According to PBE, L12 NbZn3 has a V/N of 15 Å3/atom. In the lab, it shows a volume of 15.22 Å³/atom (diffraction).
At the MACE-MPA-0 (machine-learned potential) level, rutile-type zirconium(IV) oxide shows a V/N of 13 Å3/atom. When ZrO2 (P21/c) is measured, the volume is 11.70 Å³/atom (diffraction).
According to LDA, Hf2CN (P4/mmm, tetragonal) has a V/N of 12 Å3/atom.
At the PBE+D3(BJ) level, W2Mo2STe7 (Pm, monoclinic) shows a V/N of 24 Å3/atom.